Simulation summary

[revPBE] CrB-type calcium monosilicide: density of electronic states g(E) within roughly 0.2 eV on either side of the Fermi level = 0.443 states/eV per atom
[GGA-PBEsol] rhombohedral Ba2N (dibarium nitride) in No. 166, [11-20]–[0001] shear strain: +2.25%: density of electronic states g(E) within roughly 0.2 eV on either side of the Fermi level = 0.668 states/eV per atom, mean magnitude of the group velocity on the Fermi surface = 2.778 10⁵ m/s, Drude plasma energy ħω_p averaged over directions = 2.235 eV, ⟨ρλ⟩ (orientational average) = 29.03 10⁻¹⁶ Ω m², total energy per atom referenced to zero strain = 0.026 meV atom⁻¹, shearing stress = 0.013 GPa
[GGA-PBEsol] Au in Fm-3m, +3% biaxial strain in the (110) plane: density of electronic states g(E) within roughly 0.2 eV on either side of the Fermi level = 0.289 states/eV per atom, mean magnitude of the group velocity on the Fermi surface = 13.34 10⁵ m/s, Drude plasma energy ħω_p averaged over directions = 8.818 eV, ⟨ρλ⟩ (orientational average) = 8.530 10⁻¹⁶ Ω m², mean in-plane stress (negative in compression) = 5.795 GPa; vs observed: unstrained Au (Fm-3m): plasma energy = 8.6 eV (Drude fit to optical data)
[WC] rock-salt ZrC in Fm-3m: density of electronic states g(E) within roughly 0.2 eV on either side of the Fermi level = 0.152 states/eV per atom, mean magnitude of the group velocity on the Fermi surface = 5.653 10⁵ m/s
[GGA-PBE] D022 titanium trialuminide: density of electronic states g(E) within roughly 0.2 eV on either side of the Fermi level = 0.443 states/eV per atom, mean magnitude of the group velocity on the Fermi surface = 4.573 10⁵ m/s
[GGA-PBEsol] Ti2PtAl in P3m1, on the lattice of Ti2CuAl: density of electronic states g(E) within roughly 0.2 eV on either side of the Fermi level = 0.706 states/eV per atom, Drude plasma energy ħω_p averaged over directions = 3.797 eV, ħω_p,ab = 4.474 eV, unscreened plasma frequency along c = 1.795 eV, ⟨ρλ⟩ (orientational average) = 13.22 10⁻¹⁶ Ω m², in-plane ρ_0 × λ (⊥ c) = 9.700 10⁻¹⁶ Ω m²
[GGA-PBEsol] CGeTi2 MAX phase, +2% (0001) biaxial strain: density of electronic states g(E) within roughly 0.2 eV on either side of the Fermi level = 0.405 states/eV per atom, total energy per atom referenced to zero strain = 10.28 meV atom⁻¹, mean in-plane stress (negative in compression) = 6.198 GPa
[GGA-PBE] AlB2-type titanium diboride in No. 191: density of electronic states g(E) within roughly 0.2 eV on either side of the Fermi level = 0.130 states/eV per atom, ⟨ρλ⟩ (orientational average) = 23.49 10⁻¹⁶ Ω m², in-plane ρ_0 × λ (⊥ c) = 21.45 10⁻¹⁶ Ω m², out-of-plane (c-axis) ρλ product = 28.97 10⁻¹⁶ Ω m²
[LAK] W2Al3 in I4/mmm: density of electronic states g(E) within roughly 0.2 eV on either side of the Fermi level = 0.413 states/eV per atom
[r²SCAN] cubic Cu3Sn in No. 221: density of electronic states g(E) within roughly 0.2 eV on either side of the Fermi level = 0.263 states/eV per atom, mean magnitude of the group velocity on the Fermi surface = 11.49 10⁵ m/s
[GGA-PBE] HfTiN2 in R3m: density of electronic states g(E) within roughly 0.2 eV on either side of the Fermi level = 0.399 states/eV per atom, mean magnitude of the group velocity on the Fermi surface = 4.613 10⁵ m/s
[GGA-PBEsol] LuRh3B in Pm-3m: density of electronic states g(E) within roughly 0.2 eV on either side of the Fermi level = 0.653 states/eV per atom, shear modulus (VRH average) = 104.4 GPa, E_Hill = 268.9 GPa, stiffness matrix element C11 = 405.4 GPa, stiffness matrix element C12 = 114.5 GPa, stiffness matrix element C44 = 83.37 GPa
[DFT-LDA] bcc lithium: density of electronic states g(E) within roughly 0.2 eV on either side of the Fermi level = 0.490 states/eV per atom, mean magnitude of the group velocity on the Fermi surface = 8.210 10⁵ m/s, Drude plasma energy ħω_p averaged over directions = 6.668 eV, ⟨ρλ⟩ (orientational average) = 9.405 10⁻¹⁶ Ω m²; vs observed: plasma energy = 6.4 eV (Drude fit to optical data)
[GGA-PBEsol] hexagonal AlCMo2 in No. 187: density of electronic states g(E) within roughly 0.2 eV on either side of the Fermi level = 0.579 states/eV per atom, mean magnitude of the group velocity on the Fermi surface = 3.606 10⁵ m/s, shear modulus (VRH average) = 128.8 GPa, E_Hill = 324.5 GPa, stiffness matrix element C11 = 371.5 GPa, stiffness matrix element C12 = 186.5 GPa
[GGA-PBEsol] Ti2AlC MAX phase in P63/mmc, -2% biaxial strain in the (0001) plane: density of electronic states g(E) within roughly 0.2 eV on either side of the Fermi level = 0.371 states/eV per atom, total energy per atom referenced to zero strain = 12.70 meV atom⁻¹, mean in-plane stress (negative in compression) = -7.651 GPa
[GGA-PBEsol] hexagonal InSc2 in No. 194: density of electronic states g(E) within roughly 0.2 eV on either side of the Fermi level = 1.389 states/eV per atom, Drude plasma energy ħω_p averaged over directions = 2.876 eV, ħω_p,ab = 2.301 eV, unscreened plasma frequency along c = 3.772 eV, ⟨ρλ⟩ (orientational average) = 13.97 10⁻¹⁶ Ω m², in-plane ρ_0 × λ (⊥ c) = 21.18 10⁻¹⁶ Ω m²
[GGA-PBEsol] hexagonal tungsten mononitride in No. 187, lattice fixed to that of WC: density of electronic states g(E) within roughly 0.2 eV on either side of the Fermi level = 0.493 states/eV per atom, mean magnitude of the group velocity on the Fermi surface = 7.137 10⁵ m/s, Drude plasma energy ħω_p averaged over directions = 8.142 eV, ħω_p,ab = 7.794 eV, unscreened plasma frequency along c = 8.796 eV, ⟨ρλ⟩ (orientational average) = 5.485 10⁻¹⁶ Ω m²
[GGA-PBE] WMoN in I41md: density of electronic states g(E) within roughly 0.2 eV on either side of the Fermi level = 0.632 states/eV per atom
[DFT-LDA] tetragonal HfZn3 in No. 139, lattice fixed to that of HfAl3: density of electronic states g(E) within roughly 0.2 eV on either side of the Fermi level = 0.881 states/eV per atom, mean magnitude of the group velocity on the Fermi surface = 4.327 10⁵ m/s
[r²SCAN] AlB2-type zirconium diboride in No. 191, -1.6% (11-20) biaxial strain: density of electronic states g(E) within roughly 0.2 eV on either side of the Fermi level = 0.097 states/eV per atom, Drude plasma energy ħω_p averaged over directions = 4.588 eV, ⟨ρλ⟩ (orientational average) = 22.80 10⁻¹⁶ Ω m², total energy per atom referenced to zero strain = 10.25 meV atom⁻¹, mean in-plane stress (negative in compression) = -10.33 GPa
[r²SCAN] TaMoCN in P3m1: density of electronic states g(E) within roughly 0.2 eV on either side of the Fermi level = 0.248 states/eV per atom
[GGA-PBE] tetragonal AuHf2 in No. 139: density of electronic states g(E) within roughly 0.2 eV on either side of the Fermi level = 0.364 states/eV per atom, mean magnitude of the group velocity on the Fermi surface = 4.976 10⁵ m/s
[r²SCAN] hexagonal ZrP2 (zirconium diphosphide) in No. 191: density of electronic states g(E) within roughly 0.2 eV on either side of the Fermi level = 0.547 states/eV per atom, mean magnitude of the group velocity on the Fermi surface = 7.764 10⁵ m/s, Drude plasma energy ħω_p averaged over directions = 8.121 eV, ħω_p,ab = 8.890 eV, unscreened plasma frequency along c = 6.307 eV, ⟨ρλ⟩ (orientational average) = 7.110 10⁻¹⁶ Ω m²
[r2SCAN+rVV10+SOC] tetragonal Ag2InSn in No. 123: density of electronic states g(E) within roughly 0.2 eV on either side of the Fermi level = 0.303 states/eV per atom, mean magnitude of the group velocity on the Fermi surface = 12.01 10⁵ m/s
[GGA-PBEsol] trigonal Al2C2HfTa3 in No. 156: density of electronic states g(E) within roughly 0.2 eV on either side of the Fermi level = 0.321 states/eV per atom, shear modulus (VRH average) = 128.5 GPa, E_Hill = 314.8 GPa, stiffness matrix element C11 = 352.2 GPa, stiffness matrix element C12 = 108.2 GPa, stiffness matrix element C13 = 118.1 GPa
[DFT-LDA] rhombohedral AlBNSb in No. 160: density of electronic states g(E) within roughly 0.2 eV on either side of the Fermi level = 0.155 states/eV per atom, mean magnitude of the group velocity on the Fermi surface = 5.349 10⁵ m/s, shear modulus (VRH average) = 60.03 GPa, E_Hill = 154.5 GPa, stiffness matrix element C11 = 226.1 GPa, stiffness matrix element C12 = 66.79 GPa
[SCAN] NiBe in Pm-3m: density of electronic states g(E) within roughly 0.2 eV on either side of the Fermi level = 0.430 states/eV per atom, mean magnitude of the group velocity on the Fermi surface = 4.264 10⁵ m/s
[GGA-PBE] trigonal BaH2V2 in No. 164: density of electronic states g(E) within roughly 0.2 eV on either side of the Fermi level = 1.038 states/eV per atom
[GGA-PBE] cubic Ni3Si (trinickel silicide) in No. 221, uniaxially strained by -2.4% along [110] (remark: doubtful): density of electronic states g(E) within roughly 0.2 eV on either side of the Fermi level = 0.464 states/eV per atom
[GGA-PBE] tetragonal Al2NiRh in No. 123: density of electronic states g(E) within roughly 0.2 eV on either side of the Fermi level = 0.447 states/eV per atom, mean magnitude of the group velocity on the Fermi surface = 4.406 10⁵ m/s
[r²SCAN] tetragonal CaSi2 (calcium disilicide) in No. 139: density of electronic states g(E) within roughly 0.2 eV on either side of the Fermi level = 0.360 states/eV per atom, mean magnitude of the group velocity on the Fermi surface = 6.899 10⁵ m/s
[DFT-LDA] CsCl-type MgPd in Pm-3m: density of electronic states g(E) within roughly 0.2 eV on either side of the Fermi level = 0.423 states/eV per atom